{"compound": "Mn3HgS2Te2", "space_group": "No. 160", "method": "MACE-MPA-0 (machine-learned potential)", "volume [Å3/atom]": 28}
{"compound": "Mg2Si", "space_group": "Fm-3m", "observed": "volume = 21.34 Å³/atom (diffraction)", "method": "MS2", "volume [Å3/atom]": 21}